| crystal | space group | case | theory | incompressibility [GPa] | measured |
|---|---|---|---|---|---|
| niobium diarsenide | No. 12 | input structure in space group C2/m | DFT-PBEsol | 139 | - |
| Al₃In₃P₅Sb | No. 156 | - | MACE-MPA-0 (machine-learned potential) | 73 | - |
| Ag5NiSn2 | R3m | - | PET-OMat-S (machine-learned potential) | 81 | - |
| Ca₃GeSe₄ | No. 123 | at the lattice parameters of Ca₃SnSe₄ | DFT-PBEsol | 44 | - |
| Cu₂PbSr₃O₆ | No. 2 | P1̄ ordering, 44% unlike pairs | SevenNet-l3i5 (machine-learned potential) | 94 | - |
| W5Rh | P4/mmm | on the lattice of Cr5Rh | DFT-r2SCAN | 585 | - |
| SnAg₄ | No. 12 | - | DFT-r2SCAN | 92 | - |
| Ni₃Pd₃Mn₂ | No. 47 | - | DFT-r2SCAN | 170 | - |
| YMg₄La₃ | No. 123 | - | SevenNet-l3i5 (machine-learned potential) | 37 | - |
| niobium arsenide | No. 109 | at the lattice parameters of NbP | DFT-r2SCAN | 257 | NbAs (tetragonal, I41md): bulk modulus = 180 GPa (high-pressure XRD) |
| CoTa₄Nb₅ | No. 123 | - | SevenNet-l3i5 (machine-learned potential) | 185 | - |
| SnAu₄Sb | No. 99 | - | DFT-HSE06 | 97 | - |
| GaAu₃Ca₂ | No. 166 | - | SevenNet-l3i5 (machine-learned potential) | 66 | - |
| Ti₆SiGe₅ | No. 5 | - | SevenNet-l3i5 (machine-learned potential) | 127 | - |
| Bi₂VZr₃Ta₃ | No. 189 | - | PET-OMat-S (machine-learned potential) | 110 | - |
| Mo₅Ta₂ | No. 12 | - | DFT-HSE06 | 267 | - |